Calculated properties

* Heusler MnCo2Si, at 7.5 GPa: GGA-PBEsol magnetization M 1.25 μ_B/atom; vs experiment: MnCo2Si (Fm-3m): net moment 1.24 μB/atom (at 5 K, by SQUID magnetometry, on a polycrystal)
* monoclinic molybdenum iridium selenide (MoIrSe4) (space group P2/m): rVV10 magnetization M 0.23 μ_B/atom
* rhombohedral tantalum chromium carbide (Ta2CrC2) (space group R-3m): DFT-LDA magnetization M 0.26 μ_B/atom
* tetragonal Fe-Co-Mn-Ni compound Fe5Co2MnNi2 (space group P4/mmm), at 6 GPa: GGA-PBEsol magnetization M 1.92 μ_B/atom
* trigonal niobium molybdenum rhenium sulfide (NbMo2ReS8) (space group P3m1), +3% (0001) biaxial strain, out-of-plane dimension fixed: rev-vdW-DF2 magnetization M 0.02 μ_B/atom
* C15 HfCo2 (space group Fd-3m): r²SCAN magnetization M 0.67 μ_B/atom
* triclinic chromium dibromide (space group P-1): DFT-LDA magnetization M 0.00 μ_B/atom
* fcc nickel: TPSS magnetization M 0.61 μ_B/atom; vs experiment: saturation moment per atom 0.616 μB (near 0 K)
* NaTiO2 (space group R-3m): r²SCAN+rVV10 magnetization M 0.16 μ_B/atom
* TiVO4 (space group P2): RPBE magnetization M 0.17 μ_B/atom
* tetragonal zinc chromite (space group I41/amd): LDA+U magnetization M 0.00 μ_B/atom
* rhombohedral potassium sodium chromium chloride (K3NaCrCl6) (space group R-3m), at 4 GPa: GGA-PBEsol magnetization M 0.36 μ_B/atom
* rhombohedral manganese nickel cadmium antimonide (Mn2NiCdSb2) (space group R3m), -3% (10-10) biaxial strain, out-of-plane dimension fixed: GGA-PBEsol magnetization M 1.20 μ_B/atom
* Fe8Co7Ni (space group P4/mmm): GGA-PBEsol magnetization M 2.25 μ_B/atom
* cubic Mn-Au compound MnAu (space group Pm-3m): GGA-PBE (remark: not the ground state) magnetization M 1.98 μ_B/atom
* rhombohedral potassium bismuth vanadium chloride (K4BiVCl12) (space group R-3m): GGA-PBEsol (remark: doubtful) magnetization M 0.06 μ_B/atom